rock salt SnTe | DFT (PBE) | polycrystalline P-wave velocity: 3.542 km/s | transverse wave speed c_T in a polycrystalline solid: 2.122 km/s | Debye temperature (elastic): 218.6 K [measured: longitudinal speed of sound = 3005 m/s, transverse speed of sound = 1838 m/s, Debye temperature = 130 K (calorimetric, specific heat)]
rock salt SnS (space group Fm-3m, No. 225) | RPBE | polycrystalline P-wave velocity: 4.289 km/s | transverse wave speed c_T in a polycrystalline solid: 2.473 km/s | Debye temperature (elastic): 276.1 K [measured: SnS (Pnma): longitudinal speed of sound = 3715 m/s (ultrasonic pulse echo), transverse speed of sound = 1701 m/s, or 1.701 km/s (ultrasonic pulse echo); SnS (phase not stated): Debye temperature = 270 K (80 K)]
Mg3Ag2S4 (space group P-43m, No. 215) | PET-OMat-S (machine-learned potential) | polycrystalline P-wave velocity: 4.543 km/s | transverse wave speed c_T in a polycrystalline solid: 2.083 km/s | Debye temperature (elastic): 246.8 K
L12 VPd3 | SevenNet-l3i5 (machine-learned potential) (remark: not the ground state) | polycrystalline P-wave velocity: 5.085 km/s | transverse wave speed c_T in a polycrystalline solid: 2.533 km/s | Debye temperature (elastic): 343.8 K [measured: VPd3 (I4/mmm): longitudinal speed of sound = 5.14 km/s (by ultrasonic measurement, on a polycrystal), transverse speed of sound = 2.664 km/s (polycrystal, ultrasonic)]
Pd (space group Fm-3m) | GFN1-xTB (tight binding) | polycrystalline P-wave velocity: 3.791 km/s | transverse wave speed c_T in a polycrystalline solid: 0.857 km/s | Debye temperature (elastic): 116.1 K [measured: longitudinal speed of sound = 4.599 km/s (298 K, quasi-isotropic), transverse speed of sound = 2.005 km/s (cubic, 0 K), Debye temperature = 275 K (from elastic constants, elastic constants extrapolated to 0 K)]
rock salt ScN (space group Fm-3m, No. 225) | PET-MAD-S 1.6 (machine-learned potential) | polycrystalline P-wave velocity: 9.937 km/s | transverse wave speed c_T in a polycrystalline solid: 6.263 km/s | Debye temperature (elastic): 916.4 K [measured: Debye temperature = 721 K]
antifluorite Mg2Sn (space group Fm-3m) | DFT (PBE) (remark: doubtful) | polycrystalline P-wave velocity: 4.743 km/s | transverse wave speed c_T in a polycrystalline solid: 2.867 km/s | Debye temperature (elastic): 316.1 K [measured: Debye temperature = 340 K (from elastic constants, from measured elastic constants)]
fcc Al | EAM (force field) | polycrystalline P-wave velocity: 6.358 km/s | transverse wave speed c_T in a polycrystalline solid: 3.084 km/s | Debye temperature (elastic): 404.4 K [measured: longitudinal speed of sound = 6.42 km/s (approximate), transverse speed of sound = 3.1 km/s (273 K), Debye temperature = 398 K (calorimetric, fitted to heat capacity curve)]
Zn3O4 (space group Fd-3m, No. 227) | SevenNet-0 (machine-learned potential) | polycrystalline P-wave velocity: 5.817 km/s | transverse wave speed c_T in a polycrystalline solid: 2.307 km/s | Debye temperature (elastic): 347.9 K
Ba2PbSnO6 (space group Fm-3m, No. 225) | RPBE (remark: doubtful) | polycrystalline P-wave velocity: 5.095 km/s | transverse wave speed c_T in a polycrystalline solid: 3.074 km/s | Debye temperature (elastic): 397.9 K
Ge-III | GFN1-xTB (tight binding) | polycrystalline P-wave velocity: 4.522 km/s | transverse wave speed c_T in a polycrystalline solid: 2.668 km/s | Debye temperature (elastic): 312.3 K [measured: Ge (Fd-3m): longitudinal speed of sound = 5.5 km/s (single crystal), transverse speed of sound = 3.26 km/s; Ge (diamond, Fd-3m): Debye temperature = 360 K (mean value)]
ordered In0.5Al0.5Sb (space group P-4m2, No. 115) | DFT (r2SCAN) | polycrystalline P-wave velocity: 4.142 km/s | transverse wave speed c_T in a polycrystalline solid: 2.336 km/s | Debye temperature (elastic): 243.1 K
SrHg (space group Pm-3m, No. 221) | MACE-MPA-0 (machine-learned potential) | polycrystalline P-wave velocity: 2.585 km/s | transverse wave speed c_T in a polycrystalline solid: 1.504 km/s | Debye temperature (elastic): 155.2 K
LiAgSe (space group F-43m, No. 216) | MACE-MPA-0 (machine-learned potential) | polycrystalline P-wave velocity: 3.480 km/s | transverse wave speed c_T in a polycrystalline solid: 1.676 km/s | Debye temperature (elastic): 204.1 K
pyrite-type PtBi2 (space group Pa-3, No. 205) | PET-OMAD-S (machine-learned potential) | polycrystalline P-wave velocity: 3.043 km/s | transverse wave speed c_T in a polycrystalline solid: 1.427 km/s | Debye temperature (elastic): 163.0 K [measured: Debye temperature = 199 K (cubic beta phase, single crystal, calorimetric, relaxation calorimetry)]
rock salt InN | DFT (PBEsol) | polycrystalline P-wave velocity: 6.123 km/s | transverse wave speed c_T in a polycrystalline solid: 3.511 km/s | Debye temperature (elastic): 499.4 K [measured: InN (P63mc): Debye temperature = 660 K (calorimetric, fit over narrow temperature range, heat capacity Debye fit)]
ScRu (space group Pm-3m, No. 221), keeping the ScPt lattice | CHGNet 0.3.0 (machine-learned potential) | polycrystalline P-wave velocity: 4.287 km/s | transverse wave speed c_T in a polycrystalline solid: 1.530 km/s | Debye temperature (elastic): 197.3 K
SrTiO3 (space group Pm-3m, No. 221), keeping the SrMnO3 lattice | DFT (PBEsol) | polycrystalline P-wave velocity: 9.184 km/s | transverse wave speed c_T in a polycrystalline solid: 5.171 km/s | Debye temperature (elastic): 776.2 K [measured: unstrained SrTiO3 (perovskite structure, Pm-3m): longitudinal speed of sound = 8.03 km/s (polycrystal); unstrained SrTiO3 (perovskite, Pm-3m): transverse speed of sound = 4.778 km/s (298 K, Hill average of single-crystal elastic constants, ultrasonic pulse); unstrained SrTiO3 (perovskite, cubic, Pm-3m): Debye temperature = 689.6 K (298 K, from elastic constants, Hill average of single-crystal constants, ultrasonic pulse)]
Ge3As4 (space group P-43m, No. 215) | DFT-LDA | polycrystalline P-wave velocity: 4.306 km/s | transverse wave speed c_T in a polycrystalline solid: 2.445 km/s | Debye temperature (elastic): 288.1 K
TiMoCr2 (space group Fm-3m, No. 225) | PET-OMat-S (machine-learned potential) | polycrystalline P-wave velocity: 6.020 km/s | transverse wave speed c_T in a polycrystalline solid: 2.678 km/s | Debye temperature (elastic): 376.3 K
RbCsPtI6 (space group F-43m) | PET-OMat-S (machine-learned potential) | polycrystalline P-wave velocity: 1.723 km/s | transverse wave speed c_T in a polycrystalline solid: 0.917 km/s | Debye temperature (elastic): 86.57 K
In7P6As (space group Cm, No. 8) | DFT (PBEsol) | polycrystalline P-wave velocity: 4.673 km/s | transverse wave speed c_T in a polycrystalline solid: 2.533 km/s | Debye temperature (elastic): 284.9 K
Ti2CrN3 (space group C2/m, No. 12) | DFT (PBEsol) | polycrystalline P-wave velocity: 9.587 km/s | transverse wave speed c_T in a polycrystalline solid: 5.588 km/s | Debye temperature (elastic): 889.0 K
NaCl-type HgS | CHGNet 0.3.0 (machine-learned potential) | polycrystalline P-wave velocity: 2.772 km/s | transverse wave speed c_T in a polycrystalline solid: 0.782 km/s | Debye temperature (elastic): 95.19 K [measured: HgS (cinnabar, P3121): longitudinal speed of sound = 2.4 km/s, transverse speed of sound = 1.27 km/s; HgS (phase not stated): Debye temperature = 152 K (calorimetric, extrapolated to 0 K)]